Simulation summary

TM run on InAl2BAs4 (space group P3m1), at the lattice parameters of InAl2BP4 finished: calculated band gap = 0.00 eV
PBEsol+D3(BJ) run on Au6ZnCu2 (space group P-1) (remark: doubtful: it includes the strain energy of another functional's geometry) finished: energy of mixing from Au2Cu and Au2Zn in the C2/m structure = -6.474 meV/atom
HSE06+BSE run on Mg2GeO4 (space group Fd-3m), +2.4% uniaxial strain along [001] finished: refractive index at 589 nm with excitons = 1.850 [experiment: unstrained Mg2GeO4 (spinel, Fd-3m): refractive index = 1.768 (at 589 nm)]
r2SCAN+D3(BJ) run on Cs2AsBr5 (space group I4mm) finished: mean electronic relative permittivity = 3.295, long-wavelength refractive index (mean over directions) = 1.815, birefringence (extraordinary less ordinary index) = -0.177
r²SCAN run on Ga2Al2N3P (space group Cmm2), (001) biaxial strain, ε = +1% finished: calculated band gap = 0.51 eV
PBE0 run on In2O3 (space group C2/m), +3% uniaxial strain along [100], other dimensions held finished: calculated band gap = 2.71 eV [experiment: unstrained In2O3 (bixbyite, Ia-3): band gap = 2.9 eV (direct)]
HSE06 run on Ag3Al5 (space group P-6m2) finished: volume = 16.7 Å³ per atom
r²SCAN run on Mg2Cd2SSe3 (space group P3m1), +1% biaxial strain in the (11-20) plane finished: energy relative to the unstrained cell = 1.251 meV/atom, mean in-plane stress, positive in tension = 0.756 GPa
optB88-vdW run on SrPbCl4 (space group P4/mmm) (remark: without LO-TO splitting) finished: top optical phonon = 206 cm⁻¹
vdW-DF-cx run on Al4N3P (space group P-43m) finished: Vickers hardness (empirical estimate) = 12.02 GPa, longitudinal speed of sound in a polycrystal = 9.317 km/s, transverse speed of sound in a polycrystal = 5.223 km/s, elastic Debye temperature = 738.6 K
PBEsol run on ordered In0.8Ga0.2P0.6Sb0.4 (space group Imm2) finished: energy of formation = -0.13 eV per atom
PBEsol+DMFT run on NbS2 (space group R-3m) finished: largest lasting moment of a d shell in the paramagnet = 0.166 μB, largest instantaneous moment of a d shell = 1.675 μB, mass enhancement of the quasiparticles = 1.118
PBEsol run on Lu2AuCuGe2 (space group P3m1), at the lattice parameters of Y2AuCuGe2 (remark: doubtful) finished: Drude plasma energy (along c) = 1.205 eV, resistivity times mean free path, ρλ (along c) = 125.0 10⁻¹⁶ Ω m²
BEEF-vdW run on ZrRu2Zn (space group P4/mmm) finished: elastic Debye temperature = 357.3 K
mBEEF run on CsRbLiGaH6 (space group P3m1) finished: hole mass (harmonic mean over directions) = 1.035 m_e
MACE-MPA-0+D3(BJ) (machine-learned potential) run on RhPI2 (space group P3m1) finished: highest zone-centre vibration of the computed cell = 339.3 cm⁻¹
r²SCAN run on Mg3La (space group Pm-3m) finished: density of states within about 0.2 eV of the Fermi level = 1.101 states/eV per atom, mean Fermi velocity = 3.483 10⁵ m/s, Drude plasma energy (mean over directions) = 4.018 eV, resistivity times mean free path, ρλ (mean over directions) = 13.14 10⁻¹⁶ Ω m²
WC run on ZrNb2N3 (space group P-6m2) finished: volume = 11.0 Å³ per atom
HSE06+D3(BJ) run on BiSBr (space group P6_3mc) finished: calculated smallest direct gap = 2.421 eV [experiment: BiSBr (Pnma): smallest direct gap = 2.25 eV (nanostructure, optical absorption)]
AM05 run on SrClI (space group P4/nmm) finished: energy of formation = -2.28 eV per atom
r²SCAN run on Mg4Hg2Se2TeS3 (space group C2) finished: volume = 26.5 Å³ per atom
LDA run on NbCo4Al (space group F-43m) finished: volume = 11.4 Å³ per atom
PBEsol run on K3TeF (space group Pm-3m) finished: mean electronic relative permittivity = 3.705, long-wavelength refractive index (mean over directions) = 1.925, birefringence (extraordinary less ordinary index) = 0.000
PBEsol run on BaO2 (space group Cmcm), uniaxial ε_[010] = -3.6%, ε⊥ = 0 finished: static permittivity = 8.3 [experiment: unstrained BaO2 (C11, I4/mmm): static permittivity = 10.7 (at 2 MHz)]